Calculated properties

According to r2SCAN-L, TaIr2Ni (space group P4/mmm) has an electronic density of states near the Fermi level (within about 0.2 eV) of 0.818 states/eV per atom and an average electron speed at the Fermi level of 2.796 10⁵ m/s.

At the HISS level, Al3NPSb (space group P3m1) (on the lattice of Ga3NPSb) (remark: doubtful) shows an electronic density of states near the Fermi level (within about 0.2 eV) of 0.132 states/eV per atom.

At the TM level, Ga3BP4 (space group P-4m2) shows an electron band mass of 0.34 m_0.

At the PBEsol level, MoNi4 (space group I4/m) (remark: without LO-TO splitting) shows a highest Γ-point phonon frequency of 264 cm⁻¹.

According to PBEsol, Y2PdSi (space group Amm2) has a compression modulus of 88 GPa.

According to r2SCAN+rVV10, GeBi2SeTe3 (space group R3m) (+2.4% biaxial strain in the (11-20) plane) has a volume of 32.3 Å³ per atom.

At the MACE-MPA-0 (machine-learned potential) level, NbMoN (space group P4/nmm) (-2% biaxial strain in the (001) plane) (remark: without LO-TO splitting) shows a highest Γ-point phonon frequency of 483 cm⁻¹.

According to PBEsol, Ga3Al4P3As4 (space group R3m) has a direction-averaged hole mass m_h (harmonic mean) of 0.225 m_0, a Hill shear modulus of 44.03 GPa, a Young's modulus (Voigt–Reuss–Hill average) of 111.0 GPa, a c11 of 144.3 GPa and a c12 of 47.98 GPa.

At the r²SCAN level, WTiSiGe (space group Pmm2) shows a ρ(300 K) of 29.9 μΩ·cm.

According to PET-MAD-S 1.6 (machine-learned potential), Ba2Ag2In (space group Immm) (remark: without LO-TO splitting) has a highest Γ-point phonon frequency of 104 cm⁻¹.

According to r²SCAN, Cr2Ir (space group Cmcm) (+1.12% shear strain between [100] and [010]) (remark: without LO-TO splitting) has a highest Γ-point phonon frequency of 275 cm⁻¹.

At the r²SCAN level, tantalum tetratelluride (TaTe4) (space group P4/mcc) shows a volume of 30.4 Å³ per atom. As measured, TaTe4 (P4cc) has a volume of 28.89 Å³/atom (diffraction).

At the r²SCAN level, Nb3Au2 (space group I4/mmm) (-1.2% biaxial strain in the (001) plane) shows an electronic density of states near the Fermi level (within about 0.2 eV) of 0.663 states/eV per atom, an energy relative to the unstrained structure of 4.583 meV atom⁻¹ and an average in-plane normal stress (+ tensile, − compressive) of -3.447 GPa.

At the PBEsol level, MgZn3Se3Te (space group Pmm2) shows a volume of 24.6 Å³ per atom.

According to PBEsol, BaHfAs2O8 (space group P-3) has a calculated smallest valence-to-conduction band gap at the same k-point of 3.965 eV.

According to HSE06, Cs3PS3 (space group R3m) (-1.5% uniaxial strain along [1-100]) has a calculated energy gap of 3.30 eV.

At the LDA level, barium calcium tungstate (Ba2CaWO6) (space group C2/m) shows a volume of 14.2 Å³ per atom. When Ba2CaWO6 (I4/m) is measured, the volume is 14.76 Å³/atom (diffraction).

At the HSE06 level, In4N3Sb (space group P3m1) shows a volume of 19.8 Å³ per atom.

At the mBEEF level, HfRu2In (space group P4/mmm) shows an electronic density of states near the Fermi level (within about 0.2 eV) of 0.507 states/eV per atom and an average electron speed at the Fermi level of 4.616 10⁵ m/s.

According to PBEsol, AgNi4Zn5 (space group P4/mmm) has a compression modulus of 155 GPa.

According to WC, LaSc3S4 (space group Pm-3m) (-1.5% biaxial strain in the (001) plane) has a volume of 19.0 Å³ per atom.

At the PBEsol level, Co2RhNi3Mg6 (space group Immm) shows a volume of 13.6 Å³ per atom.

According to LDA, Mo2TaW2N5 (space group P3m1) has a calculated energy gap of 0.00 eV.

At the BEEF-vdW level, SrHgSn (space group P63mc) (+1% uniaxial strain along [0001]) shows a volume of 31.2 Å³ per atom.

At the r²SCAN level, GeSi2 (space group Imma) (-0.5% uniaxial strain along [010]) shows a maximum distance from Ge to its first-shell neighbors of 2.433 Å and a mean strain normal to the load axis of 0.096 %.

At the PBEsol level, Hf4SnPbAs6 (space group I-42m) shows a compression modulus of 111 GPa.

According to PBEsol, NbRh2Al3 (space group P4/mmm) has a volume of 14.2 Å³ per atom.

According to PBEsol, In2Ga2PSb3 (space group R3m) has an electronic density of states near the Fermi level (within about 0.2 eV) of 0.036 states/eV per atom, a Hill shear modulus of 26.91 GPa, a Young's modulus (Voigt–Reuss–Hill average) of 68.78 GPa, a c11 of 91.29 GPa, a c12 of 33.62 GPa and a c13 of 27.87 GPa.

At the PBEsol level, bismuth tantalate (BiTaO4) (space group Cm) (remark: without LO-TO splitting) shows a highest Γ-point phonon frequency of 730 cm⁻¹.

According to PBEsol, CsMg2Cd2P3 (space group R-3m) (remark: doubtful) has an electron band mass of 0.33 m_0.

According to BEEF-vdW, HfWGeSi3 (space group P4mm) has an electronic density of states near the Fermi level (within about 0.2 eV) of 0.278 states/eV per atom.

According to PBEsol, MoTa2V3C3 (space group P3m1) has a compression modulus of 252 GPa.